{"formula": "LiTaO3 (lithium metatantalate)", "sg": "Cmcm", "xc": "PBEsol", "volume per atom [A^3/atom]": 14, "lab value": "LiTaO3 (R3c): volume = 10.56 Å³/atom (diffraction)"}
{"formula": "As2SeS2", "case": "nanosheet", "xc": "r2SCAN", "ionisation energy [eV]": 6.0}